First-principles data

r2SCAN run on PbSr3O4 (Pm-3m) finished: enthalpy of formation = -2.56 eV per atom
LDA run on NiZr2HfSi4 (Pm), -0.75% biaxial strain parallel to (010) finished: D(E) averaged from about 0.2 eV below to about 0.2 eV above EF = 0.538 states/eV per atom
HSE06 run on KLuO2 (P63/mmc), at 5 GPa finished: ΔV/V0 = -4.832 %
WC run on CdO (P6_3mc) finished: computed energy gap = 0.00 eV [experiment: CdO (phase not stated): optical gap = 2.1 eV (table mostly from optical gaps)]
HSE06@PBE run on zinc-blende GaN (F-43m) finished: computed lowest direct band-gap energy E_dir = 3.021 eV [experiment: band gap = 3.3 eV (zincblende, 0 K)]
PBEsol run on Ga2NbTi2 (P4/mbm) finished: lowest zone-center optical phonon frequency (negative if imaginary) = 107.7 cm-1
HSEsol+SOC run on Ti3Se2Te4 (P-3m1), in the unit cell of Zr3Se2Te4 finished: D(E) averaged from about 0.2 eV below to about 0.2 eV above EF = 0.327 states/eV per atom
rSCAN run on VMgO3 (Cmcm) finished: total magnetic moment per atom = 0.20 μB per atom
r2SCAN run on Cu2Ni9Fe (P4/mmm) finished: D(E) averaged from about 0.4 eV below to about 0.4 eV above EF = 0.892 states/eV per atom, spin polarisation near the Fermi level = -64.76 %, highest spin moment of any atom = 3.122 μB
G0W0+BSE run on tetragonal BiOBr (P4/nmm), -4.5% biaxial strain in the (001) plane finished: power reflection coefficient at 589 nm = 19.93 %, n at 589 nm = 2.613 [experiment: BiOBr (layered BiOBr, P4/nmm): refractive index = 2.2 (nanostructure, at 1550 nm, in the basal plane, spectral ellipsometry)]
PBEsol+SOC run on Ru2ZrN (P4/nmm) finished: D(E) averaged from about 0.2 eV below to about 0.2 eV above EF = 0.971 states/eV per atom, highest spin moment of any atom = 0.267 μB, max. abs. orbital moment on a single atom = 0.025 μB
PBEsol run on Hf5Ga4 (P63/mcm) finished: lowest zone-center optical phonon frequency (negative if imaginary) = 44.77 cm-1
SevenNet-l3i5 (machine-learned potential) run on Ga6P2AsSb3 (P3m1) (remark: without LO-TO splitting) finished: highest Γ-point phonon frequency = 326 cm-1
SOGGA run on Hf5C3P2 (R-3m) finished: average volume per atom = 14.2 Å^3/atom
SCAN+rVV10 run on AuPtTaMg (P4mm) finished: average volume per atom = 15.9 Å^3/atom
r2SCAN run on ZnCu2GeTe4 (Ama2) finished: average volume per atom = 27.5 Å^3/atom